Calculated properties

Q: What does SevenNet-0 (machine-learned potential) give for Mg3Cd4HgSe8 (Pm)?
A: The mean atomic volume is 28.9 Å3/atom.

Q: What does PBE give for TiZn2 Laves phase?
A: The calculated density is 6.540 g/cm³, the ⟨d_NN⟩ is 2.631 Å, the lattice parameter a is 5.070 Å, the lattice parameter c is 8.148 Å and the average nearest-neighbor distance at the 6-coordinate Zn site is 2.535 Å.
Experimentally, it has a = 5.064, c = 8.21 Å (MgZn2 type (C14), X-ray diffraction).

Task: estimate the MACE-MPA-0 (machine-learned potential) result for h-ScN (P63/mmc) (started as wurtzite).
Answer: bulk modulus B_0 168 GPa
As measured, ScN (Fm-3m) has a bulk modulus of 221 GPa (powder, synchrotron XRD in a diamond anvil cell to 53.9 GPa).

Q: What does rVV10 give for B2NP (Amm2) (at 1 GPa)?
A: The calculated lowest direct bandgap is 1.271 eV.

Task: estimate the HSE03 result for an isolated sheet of CoCl2 (cobalt(II) chloride) (uniaxial strain of +1.5% parallel to the shortest primitive vector, no Poisson relaxation).
Answer: largest local spin magnetic moment μ_spin 2.654 Bohr magnetons

Q: What does PBEsol give for La3ReO8 (Cmcm, #63)?
A: The longest Re bond length in the first coordination shell is 1.951 Å.

Q: What does PBEsol give for Nb3Ti2N5 (I4/mmm)?
A: The ΔH_f is -1.52 eV atom⁻¹.

Task: estimate the r²SCAN result for Ru2N (R-3m, #166) (strained +1.8% in shear between [0001] and [1-100]).
Answer: ⟨d_NN⟩ 2.105 Å, d_min(Ru–first shell) 2.105 Å and longest Ru bond length in the first coordination shell 2.131 Å

Q: What does PBEsol give for Cs2NaBr3 (P-3m1, #164)?
A: The lowest zone-center optical phonon frequency (negative if imaginary) is 38.84 cm⁻¹ and the average electronic part of the relative permittivity is 2.802.

Task: estimate the PBEsol result for ScY3O6 (R3, #146) (same cell size and shape as ScIn3O6).
Answer: calculated energy gap 4.68 eV

Task: estimate the PBEsol result for HfZrTi2O8 (C222, #21) (under uniaxial strain of +1% in the [010] direction).
Answer: mean atomic volume 12.7 Å3/atom

Q: What does PBEsol give for Li2CdSnSi2 (R3m) (on the lattice of Li2CdSnGe2)?
A: The electronic density of states near the Fermi level (within about 0.2 eV) is 0.178 states/eV per atom.

Task: estimate the rev-vdW-DF2 result for cubic MoF6 (Im-3m) (remark: doubtful).
Answer: conduction-band effective mass 8.30 m_e

Q: What does PBEsol give for MoN (P63/mmc)?
A: The mean atomic volume is 9.8 Å3/atom.
In experiments on MoN (P63mc), the volume is 10.01 Å³/atom (diffraction).

Task: estimate the LDA result for VCo2NiSi2 (Pmc2_1, #26) (+0.8% (001) biaxial strain).
Answer: net magnetic moment μ 0.31 μ_B/atom

Task: estimate the PBEsol result for InGa3Al2P6 (P-4m2, #115) (ε_biax = -3% in the (110) plane, all other strains zero).
Answer: lowest zone-center optical phonon frequency (negative if imaginary) 55.09 cm⁻¹

Q: What does PET-OMat-S (machine-learned potential) give for Cr2AlNbS6 (R3, #146)?
A: The ΔH_f is -0.83 eV atom⁻¹.

Task: estimate the PBE result for NbMnP (Pnma).
Answer: calculated energy gap 0.00 eV

Task: estimate the HSE06@PBE result for monoclinic yttria (C2/m, #12).
Answer: calculated lowest direct bandgap 5.964 eV
As measured, Y2O3 (cubic, Ia-3) has a band gap of 5.6 eV.

Task: estimate the PBE+D3 result for ordered Mg0.75Zn0.25O (P4/mmm, #123).
Answer: calculated lowest direct bandgap 3.536 eV

Q: What does PET-OMAD-S+D3(BJ) (machine-learned potential) give for CdHg2Zn2Te5 (Imm2, #44)?
A: The mean atomic volume is 30.6 Å3/atom.

Task: estimate the PBEsol result for ordered TiGa0.5Al0.5 (Cmmm, #65) (-1.5% (100) biaxial strain) (remark: doubtful).
Answer: longest Ga bond length in the first coordination shell 2.817 Å

Q: What does SevenNet-l3i5+D3(BJ) (machine-learned potential) give for Mg7S5Se2 (I-4m2, #119)?
A: The mean atomic volume is 23.3 Å3/atom.

Task: estimate the LDA result for an isolated sheet of ZrSn3S8 (biaxial strain ε_∥ = -1.2%).
Answer: conduction-band effective mass 0.34 m_e

Task: estimate the PBEsol result for In6PNAs4 (Pmm2, #25) (+2.4% (001) biaxial strain).
Answer: energy difference ΔE with respect to the unstrained lattice 6.687 meV/atom and avg. in-plane stress (+ = tension) 1.767 GPa

Task: estimate the LAK result for ordered Sn0.0625Si0.4375Ge0.5 (P-4m2, #115) (under 2 GPa pressure).
Answer: calculated energy gap 0.81 eV

Task: estimate the rev-vdW-DF2 result for RuTi (Pm-3m, #221) (same cell size and shape as RuAl).
Answer: electronic density of states near the Fermi level (within about 0.2 eV) 0.260 states/eV per atom and mean Fermi speed 7.732 10⁵ m/s

Q: What does rSCAN give for Ba3Al2TiO8 (Cm, #8) (remark: doubtful)?
A: The conduction-band effective mass is 4.02 m_e.

Q: What does HSE06 give for ordered ZnSe0.25Te0.75 (I-42m, #121)?
A: The calculated lowest direct bandgap is 2.099 eV.

Task: estimate the LDA result for ordered Hf0.75Ti0.25S2 (Cmmm, #65).
Answer: mean atomic volume 18.2 Å3/atom

Q: What does PBEsol give for ordered In0.5Sc0.5N (P4/mmm, #123)?
A: The conduction-band effective mass is 0.09 m_e.

Task: estimate the PBEsol result for TlAlSb2 (P-4m2, #115).
Answer: ΔH_f 0.05 eV atom⁻¹